| compound | symmetry | system | lab value | method | remark | result |
|---|---|---|---|---|---|---|
| Ga$_{5}$InTe$_{3}$Se$_{3}$ | Cm | sheet, 2L | - | rVV10 | - | calculated lowest direct band-gap energy E$_{dir}$ 1.097 eV |
| CrZrTaC$_{3}$ (chromium zirconium tantalum carbide) | Imm2 | B at the C position (BC) (site 1 of 3), on 1 of 15 sublattice sites | - | HSE | - | N(E) within ~0.4 eV of E$_{F}$ 0.153 states/eV per atom; spin polarization ratio near the Fermi energy 26.79 %; net magnetic moment of the simulation cell (spin only) 12.98 μB; largest on-site spin moment 2.588 μB |
| CaF2-type platinum dialuminide | - | - | formation enthalpy = -252 kJ/mol (quoted from the de Boer and Pretorius compilations) | DFT-LDA | doubtful: it includes the strain energy of another functional's geometry | enthalpy of formation -0.91 eV/atom |
| Ru-Rh-Pt-Al compound RuRhPt$_{2}$Al$_{4}$ | P4mm | (110) face, 4.3 Å slab | - | r²SCAN | - | surface energy per unit area 1.79 J m-2 |
| C15 Cr$_{2}$Ti | - | Sn at the Ti position (SnTi), on 1 of 8 sublattice sites | - | DFT-LDA | - | N(E) within ~0.4 eV of E$_{F}$ 0.745 states/eV per atom |
| MnSr$_{2}$AsO$_{6}$ | I4/m | N at the O position (NO) (site 1 of 2), on 1 of 24 sublattice sites | - | r²SCAN | - | net magnetic moment of the simulation cell (spin only) 15 μB; largest on-site spin moment 3.381 μB |
| Rb$_{3}$MgH$_{5}$ (rubidium magnesium hydride) | I4/mcm | In at the Mg position (InMg), on 1 of 4 sublattice sites | - | HSE | - | calculated largest gap near E$_{F}$ 3.821 eV; calculated gap between the highest occupied and lowest unoccupied levels 0.000 eV |
| BaAu4As2 | - | (100) film, about 12 Å thick (on the ordered crystal's own axes), with Hg for the outermost Au | - | GGA-PBEsol | doubtful | N(E) within ~0.2 eV of E$_{F}$ 0.465 states/eV per atom |
| Au-Ag compound Au$_{4}$Ag$_{5}$ | I4/mmm | - | - | PET-OMat-S (machine-learned potential) | - | B$_{0}$ 108 GPa |
| LuNaPo$_{2}$ | R-3m | (11-20) face, 4.4 Å slab | - | r²SCAN | - | calculated lowest direct band-gap energy E$_{dir}$ 2.132 eV |
| gamma-molybdenum monocarbide | - | P at the C position (PC), on 1 of 18 sublattice sites | - | r²SCAN | - | N(E) within ~0.4 eV of E$_{F}$ 0.211 states/eV per atom |
| Sr-Rh-Sn compound SrRhSn | P4/nmm | (100) face, 6.7 Å slab | - | WC | doubtful: it includes the strain energy of another functional's geometry | surface energy per unit area 0.81 J m-2 |
| Na$_{3}$Pt$_{10}$Si$_{5}$ (sodium platinum silicide) | R32 | Ag at the Pt position (AgPt) (site 1 of 3), on 1 of 20 sublattice sites | - | PET-OMat-S (machine-learned potential) | - | energy of substitution 0.60 eV |
| Pd$_{3}$AuP$_{8}$ (palladium gold phosphide) | R-3 | S at the P position (SP) (next to 1 P and 3 Pd), 12.5% S doping | - | r²SCAN | - | length of lattice vector a 8.324 Å; lattice parameter c 9.896 Å; doped-site bond distance d$_{avg}$, averaged over the 4 nearest neighbours 2.429 Å; change in average atomic volume 1.577 % |
| Cd-Y-Pt-Cu compound Cd$_{3}$Y$_{3}$PtCu$_{2}$ | P-62m | - | - | MS-B86bl | - | N(E) within ~0.4 eV of E$_{F}$ 0.760 states/eV per atom |
| Sr$_{3}$Ni$_{4}$Sb$_{4}$ (strontium nickel antimonide) | I-42m | La at the Sr position (LaSr), on 1 of 9 sublattice sites | - | GGA-PBEsol | - | N(E) within ~0.4 eV of E$_{F}$ 0.685 states/eV per atom |
| HfZr3STe7 | P3m1 | Lu substituting for Hf, 1 in 4 | - | SOGGA | - | N(E) within ~0.4 eV of E$_{F}$ 0.288 states/eV per atom |
| Au2Ag3 | - | (100) film, about 10 Å thick, with Cu for the outermost Ag | - | HSEsol | - | calculated band gap E$_{g}$ 0.00 eV |
| Ti2TaNbC3 | R3m | (11-20) surface, 4.6 Å film | - | BLYP | - | N(E) within ~0.2 eV of E$_{F}$ 0.754 states/eV per atom |
| ZnHg$_{3}$S$_{4}$ (zinc mercury sulfide) | P6$_{3}$mc | - | - | Stillinger-Weber (force field) | - | V/N 23.7 Å³ per atom |
| WMoSe$_{4}$ (tungsten molybdenum selenide) | P-6m2 | neutral native Mo interstitial (Mo$_{\mathrm{i}}$), cell size N$_{atoms}$ = 24 | Mo0.5W0.5Se2 (monolayer, P63/mmc): optical gap = 1.57 eV (monolayer, 300 K, photoluminescence) | DD-r2SCANH | doubtful | calculated largest gap near E$_{F}$ 0.300 eV; net magnetic moment of the simulation cell (spin only) 0.500 μB; largest on-site spin moment 0.136 μB |
| Mg-Y-Ni-Ga compound MgYNi$_{2}$Ga$_{2}$ | P-3m1 | (11-20) face, 8.3 Å slab | - | MS-B86bl | doubtful: it includes the strain energy of another functional's geometry | surface energy per unit area 1.43 J m-2 |
| BaTiO3 | Amm2 | Cd substituting for Ti, 25% Cd | undoped BaTiO3 (P4mm): band gap = 3.25 eV | SCAN+rVV10 | - | calculated largest gap near E$_{F}$ 2.672 eV; calculated gap between the highest occupied and lowest unoccupied levels 0.000 eV |
| PtTeSe$_{3}$S | P1 | - | - | r²SCAN | doubtful: the gap is so narrow that the bands may be inverted | orientationally averaged effective hole mass (harmonic average) 0.453 mₑ |